## Al3Sb2As (Cmcm), -2.4% uniaxial strain along [001]
PET-MAD-S 1.6 (machine-learned potential) results
cell volume per atom: 21.5 Å3/atom

## Nb7Ru (Im-3m), +4.5% uniaxial strain along [001]
r2SCAN+SOC results
cell volume per atom: 17.6 Å3/atom

## Ti3Co3NiPtAl2 (Cm), -1.2% uniaxial strain along [010]
MACE-MPA-0 (machine-learned potential) results
cell volume per atom: 13.2 Å3/atom

## NaAgI6 (P-1), +0.75% biaxial strain in the (001) plane
HSE06 hybrid DFT results
cell volume per atom: 46.9 Å3/atom

## MgTaAu6 (P4/mmm)
BLYP results
cell volume per atom: 19.3 Å3/atom

## UCo2Ge2 (I4/mmm), +1.6% biaxial strain in the (001) plane
SevenNet-l3i5 (machine-learned potential) results
cell volume per atom: 15.9 Å3/atom
measured: unstrained UCo2Ge2 (I4/mmm): volume 15.81 Å³/atom (diffraction)

## Zr2TiCo3Cu6 (Fmmm), +1.6% biaxial strain in the (001) plane
PET-OMat-S (machine-learned potential) results
cell volume per atom: 13.5 Å3/atom

## beta-TeO2
r2SCAN+D3(BJ) results
cell volume per atom: 15.2 Å3/atom
measured: volume 15.36 Å³/atom (diffraction)